According to WC, a (10-10)-oriented surface of NiAs-type chromium monoantimonide (P63/mmc) (6.8 Å thick film) has a magnetization M of 1.50 Bohr magnetons per atom.

According to rev-vdW-DF2, Sb substituting for Te (site 1 of 5) in ScGe2InTe5 (P3m1) (5% Sb) has an a-axis lattice constant of 4.138 Å, a c of 17.58 Å, a ⟨d⟩ from the doped site to its 3 NNs of 2.775 Å and a volume change per atom of -0.618 %.

According to PBE, ZrTiO4 (I41md) has a ⟨ε∞⟩ of 6.356, an isotropically averaged refractive index n(λ → ∞) of 2.521 and a Δn (ne − no) of 0.188. As measured, ZrTiO4 (Pbcn) has a refractive index of 2.2 (film, at 500 nm).

At the MACE-MPA-0 (machine-learned potential) level, Sb on the Sn site (next to 4 Ge) in Sn3CGe2 (P3m1) (1 out of 12) shows a substitutional energy of 0.37 eV.

At the vdW-DF-cx level, a (010)-oriented surface of Ge2Sb2Te5 (GST-225) (Cm) (6.0 Å thick film) shows an electron affinity of 3.90 eV.

According to PBE+D3(BJ), a neutral S vacancy (next to 3 Hf) in HfNbS4 (P-3m1) (24-atom supercell, referenced to the pure elements) has an energy of formation of 3.98 eV.

According to PBEsol, a (001)-oriented surface of monoclinic zinc tungsten oxide (9.9 Å thick film) has a ⟨dNN⟩ of 1.845 Å, a vertical distance between the film's topmost and bottommost nuclei of 9.298 Å and a closest atom–atom distance of 1.788 Å.

At the HSE06@PBE level, a neutral O self-interstitial in HfZrO4 (hafnium zirconate) (P21) (24-atom simulation cell) shows a calculated width of the largest electronic gap close to EF of 5.578 eV and a calculated HOMO-LUMO gap of 5.578 eV.

At the PET-OMat-S+D3(BJ) (machine-learned potential) level, NbAsP (C2/m) shows a softest optical mode frequency at q = 0 (negative if unstable) of 144.9 cm⁻¹.

According to WC, a (111)-oriented surface of fcc gold (16.5 Å thick film) has a calculated bandgap energy of 0.00 eV. As measured, bulk Au (Fm-3m) has a band gap of 0 eV (a metal, no gap).

At the LDA level, a (11-20)-oriented surface of wurtzite indium(III) nitride (P63mc) (7.1 Å thick film) (remark: doubtful: it includes the strain energy of another functional's geometry) shows a specific surface energy of 1.59 J/m^2.

At the r2SCAN level, a (0001)-oriented surface of NbGe2 (niobium digermanide) (P6222) (9.1 Å thick film) (remark: doubtful: it includes the strain energy of another functional's geometry) shows a specific surface energy of 1.92 J/m^2.

At the rev-vdW-DF2 level, Bi on the Mo site in WMoSe2Te2 (P-6m2) (1 out of 4) shows an a-axis lattice constant of 3.537 Å, a c of 13.27 Å, a ⟨d⟩ from the doped site to its 6 NNs of 2.803 Å and a volume change per atom of 4.905 %.

According to rev-vdW-DF2, a sheet of PbCdBr4 (P2/m) (2 layers) has an electron affinity of 4.25 eV.

At the PBE level, Ir2Pd (I4/mmm) shows a density of states N(E) averaged over approximately EF ± 0.2 eV of 1.334 states/eV per atom and a Fermi velocity averaged over the Fermi surface of 3.830 10⁵ m/s.

According to PET-OMat-S (machine-learned potential), neutral Li in an interstitial position in SnGe3 (P-4m2) (supercell of 32 atoms, under tin-rich conditions) has an energy of formation of -0.37 eV.

At the PBE level, the (11-20) surface of Mg2CdZnO4 (R3m) (4.7 Å film) shows a ⟨dNN⟩ of 1.960 Å, a vertical distance between the film's topmost and bottommost nuclei of 3.739 Å and a closest atom–atom distance of 1.816 Å.

According to r2SCAN, a (111)-oriented surface of L12 Fe3Ga (8.4 Å thick film) has a density of states N(E) averaged over approximately EF ± 0.2 eV of 0.692 states/eV per atom, a spin polarisation near the Fermi level of -55.06 % and a largest single-site spin moment (m_max) of 2.856 μB.

According to PBE, MgZnSiO4 (Imma) has a bulk modulus of 179 GPa.

At the PBE+D3(BJ) level, NbWS4 (Cm) shows an a-axis lattice constant of 11.92 Å, a b-axis length of 3.230 Å, a c of 5.611 Å, a D_calc of 6.308 g/cm³, a ⟨dNN⟩ of 2.417 Å and a conventional unit cell angle β of 99.19 deg.

According to MACE-MPA-0 (machine-learned potential), LaGe2NbO8 (I-4m2) has a C44 of 48.07 GPa, a highest zone-center phonon frequency of the computed cell of 829.7 cm⁻¹, a νH of 0.345, a longitudinal sound velocity vl (polycrystalline) of 6.528 km s⁻¹, a polycrystalline transverse sound velocity of 3.173 km s⁻¹ and a Debye temperature derived from elastic moduli of 450.2 K.

According to PBEsol, a freestanding sheet of W2MoS4Se2 has a harmonic mean of the directional hole effective masses of 0.484 m₀.

According to PET-OMat-S+D3(BJ) (machine-learned potential), Pb on the Ga site (site 3 of 3) in InGa3Se4 (P3m1) (1 out of 12) has a substitutional energy of 1.32 eV.

At the MACE-MPA-0 (machine-learned potential) level, Ni3PtPd2Au2 (Fmm2) shows a bulk modulus of 157 GPa.